According to SCAN0, LaAg3Sb2 (space group P-3m1) (+2.25% shear strain between [1-100] and [11-20]) has a calculated band gap of 0.90 eV.
At the HSE06 level, orthorhombic Cu$_{2}$Ag$_{6}$In (space group Immm, no. 71) shows a calculated band gap of 0.00 eV.
According to HSE06, In6S7 (space group P21/m) (+1.5% biaxial strain in the (001) plane, other dimensions held) has a calculated band gap of 0.99 eV. Experimentally, unstrained In6S7 (P21/m) has a band gap of 0.75 eV (intrinsic dark conductivity).
According to HSE12, orthorhombic BaFePtP$_{2}$ (space group F222, no. 22) (uniaxially strained by -3% along [110]) has a calculated band gap of 0.00 eV.
According to PBEsol, Ge3Sn4C3 (space group R3m) has a calculated band gap of 0.00 eV.
According to sX-LDA, monoclinic MgTiSi$_{2}$O$_{7}$ (space group C2, no. 5) has a calculated band gap of 5.09 eV.
According to HSE06, monoclinic HgCdZn$_{2}$TeSe$_{3}$ (space group Pm, no. 6) has a calculated band gap of 0.70 eV.
According to LDA, tetragonal Re$_{6}$IrCo (space group P4/mmm, no. 123) has a calculated band gap of 0.00 eV.
At the HSE06 level, monoclinic MgHgZn$_{2}$Se$_{2}$S$_{2}$ (space group Cm, no. 8) shows a calculated band gap of 1.92 eV.
According to HSE12, Mo2As2P (space group Cm) has a calculated band gap of 0.00 eV.
At the HSE06 level, tetragonal Ba$_{2}$MnPtN (space group P4/mmm, no. 123) (pressurized to 4 GPa) shows a calculated band gap of 0.00 eV.
According to r2SCAN, trigonal Zr$_{2}$Ni$_{12}$Si$_{7}$ (space group P$\bar{3}$, no. 147) (-2.4% equibiaxial strain in (11$\bar{2}$0)) has a calculated band gap of 0.00 eV.
At the DD-r2SCANH level, K2ZrI4Br2 (space group I4/m) shows a calculated band gap of 4.01 eV.
At the HSE06 level, tetragonal Ba$_{4}$Ge$_{3}$O$_{10}$ (space group I4/mmm, no. 139) shows a calculated band gap of 1.99 eV.
At the LAK level, orthorhombic RhCu$_{5}$ (space group Amm2, no. 38) shows a calculated band gap of 0.00 eV.
According to vdW-DF-cx, rhombohedral Cu$_{2}$TeBr$_{6}$ (space group R$\bar{3}$, no. 148) has a calculated band gap of 1.12 eV.